DFT results

[MACE-MPA-0 (machine-learned potential)] CSi7 (Pm) (remark: without LO-TO splitting): top zone-centre optical mode = 515 cm-1
[GGA-PBEsol] B3 BeSe, +1% (001) biaxial strain (remark: without LO-TO splitting): top zone-centre optical mode = 501 cm-1 [lab value: BeSe (F-43m): highest zone-centre phonon = 501 cm⁻¹ (film, Raman scattering)]
[MACE-MPA-0 (machine-learned potential)] RbKNaBi (F-43m) (remark: without LO-TO splitting): top zone-centre optical mode = 117 cm-1
[r2SCAN meta-GGA] Br6IrLiRb2 (P-3m1), -2.4% (11-20) biaxial strain (remark: without LO-TO splitting): top zone-centre optical mode = 292 cm-1
[EAM (force field)] omega-phase Ti (remark: without LO-TO splitting): top zone-centre optical mode = 285 cm-1
[PET-OMat-S (machine-learned potential)] CoFe2Zn (P4mm) (remark: doubtful: it relaxed to a cell whose proportions differ from the given one's by over 8%; without LO-TO splitting): top zone-centre optical mode = 267 cm-1
[MACE-MPA-0 (machine-learned potential)] NiScSn (F-43m) (remark: without LO-TO splitting): top zone-centre optical mode = 195 cm-1
[HSE06+D3] Bi2OS2 (P4/nmm), +1% (001) biaxial strain (remark: without LO-TO splitting): top zone-centre optical mode = 490 cm-1
[PET-OMat-S (machine-learned potential)] Ba2Zn2SiPb (P-6m2) (remark: without LO-TO splitting): top zone-centre optical mode = 199 cm-1
[GGA-PBEsol] LaCu (Cmcm) (remark: without LO-TO splitting): top zone-centre optical mode = 169 cm-1
[vdW-DF3-opt1] CrB-type GeY (Cmcm), +1.6% (001) biaxial strain (remark: without LO-TO splitting): top zone-centre optical mode = 206 cm-1
[r2SCAN meta-GGA] NbO6ScSr2 (C2/m), shear strain of +3.6% between the [001] and [010] directions (remark: without LO-TO splitting): top zone-centre optical mode = 818 cm-1
[HISS] BiMgO3 (R-3), -1% (10-10) biaxial strain (remark: without LO-TO splitting): top zone-centre optical mode = 683 cm-1
[HSE06 hybrid DFT] WAg5 (R32) (remark: without LO-TO splitting): top zone-centre optical mode = 168 cm-1
[r2SCAN meta-GGA] HgSe2Zn (Cm) (remark: without LO-TO splitting): top zone-centre optical mode = 206 cm-1
[MACE-MPA-0 (machine-learned potential)] B2 MnPd (Pm-3m), +1.2% (001) biaxial strain (remark: not the ground state; without LO-TO splitting): top zone-centre optical mode = 184 cm-1